Calculated properties

* paratellurite (tellurium dioxide): DFT (LDA) (remark: of the electrons alone, at long wavelengths) refractive index (RI) 2.48, Δn 0.177; vs experiment: refractive index = 2.27 (at 633 nm), size of the birefringence = 0.16 (paratellurite, single crystal, at 589 nm)
* 2H-molybdenum diselenide (space group P6₃/mmc, #194): DFT-PBEsol (remark: of the electrons alone, at long wavelengths) refractive index (RI) 3.66, Δn 1.29; vs experiment: refractive index = 4.8 (2H, at 630 nm, Kramers-Kronig reflectivity), size of the birefringence = 1.44 (layered, uniaxial, at 1550 nm, optically negative, spectroscopic ellipsometry)
* B1 lithium chloride, on the r2SCAN structure: r2SCAN with independent particles and r2SCAN's gap, at 589 nm refractive index (RI) 1.76, Δn 0.000; vs experiment: refractive index = 1.646 (extrapolated to infinite wavelength)
* diopside (calcium magnesium metasilicate) (space group C2/c, #15): RPBE (remark: of the electrons alone, at long wavelengths) refractive index (RI) 1.72, Δn 0.0422; vs experiment: refractive index = 1.67 (diopside, at 589 nm, single value), size of the birefringence = 0.03 (diopside, single crystal, at 589 nm, natural mineral, gamma minus alpha)